Simulation summary

compound	symmetry	system	observed	theory	remark	top zone-centre optical mode [cm⁻¹]
rhombohedral Ti$_3$S$_3$Se$_2$Te	R3	+2.4% axial strain in the [0001] direction	-	rVV10	without LO-TO splitting	340
Mg2PtAg	P4/mmm	-	-	DFT (LDA)	without LO-TO splitting	300
orthorhombic HfSn$_2$	Cmcm	(001) biaxial strain, ε = -2.25%	-	DFT-r2SCAN	without LO-TO splitting	180
Ca4PbTe5	I4/mmm	-	-	DFT-PBEsol	without LO-TO splitting	186
LT-TiPtGe	-	+2% axial strain in the [001] direction	-	WC	without LO-TO splitting	246
orthorhombic BaScAgS$_2$Se	Cmcm	-	-	rev-vdW-DF2	without LO-TO splitting	300
InAl2B2As5	R3m	-	-	DFT-PBEsol	without LO-TO splitting	624
hexagonal MoAlB$_4$	P6/mmm	-0.8% axial strain in the [1$\bar{1}$00] direction	-	DFT-r2SCAN	without LO-TO splitting	927
orthorhombic YNiB$_2$	Amm2	+1.5% axial strain in the [100] direction	-	CHGNet 0.3.0 (machine-learned potential)	without LO-TO splitting	892
Pd2NiIn4	R-3m	-	-	MACE-MPA-0 (machine-learned potential)	without LO-TO splitting	180
trigonal MgZn$_3$S$_4$	P3m1	-	-	DFT-PBEsol	without LO-TO splitting	389
monoclinic TaNbV$_3$	Cm	pressurized to 12 GPa	-	DFT-r2SCAN	without LO-TO splitting	250
rhombohedral In$_3$Al$_2$AsSb$_4$	R3m	pressurized to 1 GPa	-	PET-MAD-S 1.6+D3(BJ) (machine-learned potential)	without LO-TO splitting	363
orthorhombic Ag$_2$PbTe$_3$	Imm2	-	-	DFT-r2SCAN	without LO-TO splitting	145
tetragonal MgTi$_2$Cr	P4/mmm	-	-	DFT-r2SCAN	without LO-TO splitting	310
rhombohedral NaLi$_2$AlF$_6$	R$\bar{3}$	-	-	DFT-PBEsol	without LO-TO splitting	587
CsKBr2	R-3m	-	-	HSE12	without LO-TO splitting	112
ScAlCO	P63mc	-	-	DFT-r2SCAN	without LO-TO splitting	833
monoclinic InAl$_4$Sb$_4$P	Cm	-	-	DFT-r2SCAN	without LO-TO splitting	392
monoclinic K$_2$AuCuS$_2$	C2/m	-	-	DFT-r2SCAN	without LO-TO splitting	398
ZrSe3	P21/m	+1.5% biaxial strain in the (001) plane	unstrained ZrSe3 (ZrSe3 type, P21/m): highest zone-centre phonon = 302 cm⁻¹ (Ag mode, Se-Se pair stretch, Raman)	rVV10	without LO-TO splitting	275
trigonal ZnO (zinc oxide)	P3m1	(0001) biaxial strain, ε = -1.2%	ZnO (P63mc): highest zone-centre phonon = 552 cm⁻¹ (the silent B1 mode, at 10 K, by inelastic neutron scattering, on a single crystal)	PET-OMat-S (machine-learned potential)	without LO-TO splitting	531
Hf2GaO	R3m	-	-	DFT-HSE06	without LO-TO splitting	445
monoclinic Ba$_2$BiTaO$_6$	-	-	-	DFT-PBEsol	without LO-TO splitting	759